First-principles data

r²SCAN predicts that A15 V$_{3}$Au ((110) plane strained biaxially by -1.6%) has a V/N of 14 Å3/atom. Experimentally, unstrained V3Au (Pm-3m) has a volume of 15.57 Å³/atom (diffraction).

r²SCAN gives Pb6SnSe7 (I4/mmm) a V/N of 29 Å3/atom.

r2SCAN+D3(BJ)-ATM+SOC predicts that GaP$_{2}$ (Pa$\bar{3}$, cubic) (remark: doubtful) has a density of states N(E) averaged over approximately E$_{F}$ ± 0.4 eV of 0.400 states/eV per atom.

HSE12s gives HfTiPd2W2 (Imm2) (+2.25% uniaxial strain along [010]) a minimum optical phonon frequency ω$_{min}$ at the Γ point (imaginary modes negative) of -41.17 cm^-1.

TPSS predicts that ZrAl$_{2}$Ga (P4/mmm, tetragonal) (same cell size and shape as ZrZn$_{2}$Ga) has a density of states N(E) averaged over approximately E$_{F}$ ± 0.2 eV of 0.440 states/eV per atom and an average Fermi velocity of 7.253 10⁵ m/s.

PBEsol predicts that SbAlPAs (Cc) (on the lattice of TlAlPAs) has a mean nearest-neighbor separation of 2.448 Å and an average Sb-site bond length (4 nearest neighbors) of 2.758 Å.

rSCAN gives Mg$_{3}$CdTeS$_{3}$ (R3m, rhombohedral) a formation enthalpy of -1.3 eV/atom.

HSE06 predicts that LiIn$_{2}$SbS$_{2}$ (I$\bar{4}$m2, tetragonal) has a calculated smallest direct gap of 0.709 eV.

HISS predicts that Ga$_{4}$AlAs$_{3}$Sb$_{2}$ (R3m, rhombohedral) ((10$\bar{1}$0) plane strained biaxially by +2.4%) has a calculated bandgap energy of 0.4 eV.

B3LYP predicts that Be$_{4}$Si$_{3}$CN$_{8}$ (C2, monoclinic) (under uniaxial strain of -2.4% in the [001] direction) has a calculated bandgap energy of 5.5 eV.

r²SCAN predicts that Li2PdH6 (Fm-3m) has a formation enthalpy of -0.2 eV/atom.

r²SCAN predicts that SrCaMgAsP (Cmc21) has a theoretical density of 3.346 g cm⁻³, a mean nearest-neighbor separation of 2.790 Å, a cell length a of 4.337 Å, a unit cell dimension b of 16.95 Å, a lattice parameter c of 6.965 Å and a mean nearest-neighbour (NN) distance of phosphorus for a coordination number of 6 of 2.882 Å.

PBEsol gives YScGe2 (Amm2) a density of states N(E) averaged over approximately E$_{F}$ ± 0.2 eV of 0.510 states/eV per atom, an average Fermi velocity of 4.458 10⁵ m/s, an arithmetic mean of the Voigt and Reuss shear moduli of 59.02 GPa, a modulus of elasticity (Hill average) of 145.8 GPa, a polycrystalline Poisson's ratio ν (Hill average) of 0.235 and a longitudinal sound velocity v$_{l}$ (polycrystalline) of 5.474 km/s.

PBEsol predicts that hexagonal ZnSe (at p = 4 GPa) has a cell length a of 3.906 Å, a lattice parameter c of 6.430 Å, a theoretical density of 5.644 g cm⁻³, a mean nearest-neighbor separation of 2.398 Å, a minimum first-shell distance around Zn of 2.398 Å and a distance from Zn to its farthest first-shell neighbor of 2.400 Å. In the lab, ZnSe (wurtzite, P63mc) at ambient pressure shows a = 3.98, c = 6.53 Å and a density of 5.26 g/cm³ (300 K).

rev-vdW-DF2 predicts that AlTe (R$\bar{3}$m, rhombohedral) (initial symmetry R$\bar{3}$m) (remark: doubtful: two programs disagree under rev-vdW-DF2) has a c-axis phonon thermal conductivity κ$_{ph}$ at T = 300 K of 1.512 W/m-K.

SCAN gives PdCu (P$\bar{6}$m2, hexagonal) a V/N of 13 Å3/atom. When PdCu (Pm-3m) is measured, the volume is 13.34 Å³/atom (diffraction).